Calculated properties

Calculations on a sheet of BiSb3Te6 [Cm] (1 layer) with PBE+D3(BJ) yield a valence band maximum below the vacuum level of 5.01 eV. With PET-OMat-S (machine-learned potential), we obtain for Be3ZnS2Se2 [No. 160] a cell volume per atom of 17.3 Å3/atom. With r²SCAN+SOC, we obtain for the (11-20) Li4MgHg2Ge surface [No. 160] (9.1 Å thin film) a density of states within about 0.2 eV of the Fermi energy of 0.230 states/eV per atom. With LDA+U, we obtain for a S substitutional on F in CaCuF4 [No. 140] (on 1 of 16 sublattice sites) (remark: doubtful) a total spin moment ms of the cell of 1 μ_B and a maximum spin magnetic moment on a single atom of 0.824 μ_B. With DFT-PBEsol, we obtain for the (11-20) Pb5S3SeTe surface [No. 160] (4.3 Å thin film) a mean nearest-neighbour distance of 2.752 Å, a slab thickness between the outermost nuclei of 2.463 Å and a shortest interatomic distance d_min of 2.688 Å. Calculations on the (100) Ga2AlSb3 surface [No. 44] (4.3 Å thin film) with PBEsol+D3(BJ) yield an EA of 3.63 eV. With PBEsol+D3, we obtain for a sheet of In2Te5 [Cmc21] (1 layer) an EA of 3.84 eV. With DFT-HSE06, we obtain for a two-dimensional crystal of tetradymite-type Sb2SeTe2 (1-layer-thick film) a theoretical Eg (direct) of 1.278 eV. Experimentally, bulk Sb2SeTe2 (R-3m) has a band gap of 0.34 eV (296 K, optical transmission). With rSCAN, we obtain for S substituting for N in In3NPAs [P3m1] (1 in 4) (remark: doubtful: it includes the strain energy of another functional's geometry) a substitution energy of -2.63 eV. With SevenNet-l3i5 (machine-learned potential), we obtain for PbAl2O4 (lead aluminate) [No. 40] a cell volume per atom of 14.7 Å3/atom. As measured, it has a volume of 14.14 Å³/atom (diffraction). Calculations on the (111) vacancy-ordered double perovskite cesium zirconium iodide surface (20.0 Å thin film) with DFT-r2SCAN yield a mean nearest-neighbour distance of 3.148 Å, a slab thickness between the outermost nuclei of 17.04 Å and a shortest interatomic distance d_min of 2.860 Å. With PET-OMat-S (machine-learned potential), we obtain for Cd4Te3S [No. 221] a bulk modulus K of 49 GPa. Calculations on the (100) facet of MgSiO3 (magnesium metasilicate) [No. 12] (5.2 Å thin film) with MACE-MPA-0 (machine-learned potential) yield a surface energy per unit area of 0.81 J/m^2. With PET-OMAD-S+D3(BJ) (machine-learned potential), we obtain for defect chalcopyrite cadmium gallium selenide an E_form of -0.54 eV per atom. Calculations on a neutral S vacancy (next to 4 Cd) in Cd2Zn2S3Se [P3m1] (32-atom cell, from the pure elements) with DFT-r2SCAN yield a formation energy E_f of 3.00 eV. With DFT-PBEsol, we obtain for neutral antisite Mg on the Si sublattice in chalcopyrite magnesium silicon nitride (simulation box of 32 atoms) a total spin moment ms of the cell of 2 μ_B and a maximum spin magnetic moment on a single atom of 0.221 μ_B. Calculations on a two-dimensional crystal of 2H-tin(IV) sulfide [No. 164] (thickness of 2 layers) with PBE+D3(BJ) yield a valence band maximum below the vacuum level of 6.73 eV. When SnS2 (P-3m1) is measured, the ionisation energy is 6.44 eV (single crystal, 300 K, slight surface contamination, possible band bending, XPS). With DFT-PBEsol, we obtain for GeSiN2O [No. 4] a cell volume per atom of 12.9 Å3/atom. With SevenNet-0 (machine-learned potential), we obtain for TiVSi4 [No. 22] a cell volume per atom of 13.5 Å3/atom. With HSE06@PBE, we obtain for a two-dimensional crystal of Sn2Pt2S7Se [No. 8] (1-layer-thick film) a theoretical Eg (direct) of 2.720 eV. Calculations on a Zn substitutional on Au in L12 AuAg3 [No. 221] (on 1 of 8 sublattice sites) with DFT-PBEsol yield a density of states within about 0.4 eV of the Fermi energy of 0.271 states/eV per atom. With DFT-PBE, we obtain for LiCo3Fe3Si3Ge [R3m] an E_form of -0.34 eV per atom. With DFT-PBEsol, we obtain for Mg3P2O8 [No. 166] a highest Gamma-point phonon wavenumber of the calculated cell of 1172 cm⁻¹. With DFT-PBE, we obtain for TaNbW2Si8 [No. 35] (remark: doubtful: it includes the strain energy of another functional's geometry) an E_form of -0.39 eV per atom. With DFT-PBE, we obtain for Fe2CoNi2 [No. 44] a density of states within about 0.4 eV of the Fermi energy of 0.966 states/eV per atom, a spin polarisation in the vicinity of the Fermi level of -55.80 % and a maximum spin magnetic moment on a single atom of 2.654 μ_B. With HSE06@PBE, we obtain for the (010) Ga3AlP3As surface [No. 8] (9.8 Å thin film) a valence band maximum below the vacuum level of 5.75 eV. Calculations on a two-dimensional crystal of 3R-molybdenum diselenide (thickness of 3 layers) with PBE+D3(BJ) yield a cleaving energy of 0.58 J/m^2. Calculations on a neutral B interstitial in Rh5PtB6 [No. 155] (pure-element reservoirs, 24-atom supercell) with DFT-r2SCAN (remark: doubtful: it includes the strain energy of another functional's geometry) yield a formation energy E_f of 3.33 eV. With GFN1-xTB (tight binding), we obtain for Mo3ReS8 [Pmm2] (remark: doubtful: it relaxed to a cell whose proportions differ from the given one's by over 8%) a density of states within about 0.4 eV of the Fermi energy of 0.273 states/eV per atom, a GH of 19.58 GPa, a Hill-averaged Young's modulus of 52.15 GPa and a polycrystalline Poisson's ratio ν (Hill average) of 0.332. With DFT (LDA), we obtain for a two-dimensional crystal of Hf3S5Se (remark: doubtful) a valence band maximum below the vacuum level of 6.33 eV. With DFT-PBEsol, we obtain for the (10-10) surface of Mg2Pb [P-3m1] (11.7 Å film) a density of states within about 0.2 eV of the Fermi energy of 0.422 states/eV per atom. Calculations on the (10-10) surface of delafossite CuRhO2 [R-3m] (4.5 Å film) with DFT-PBEsol yield an E_vac − EF of 5.63 eV.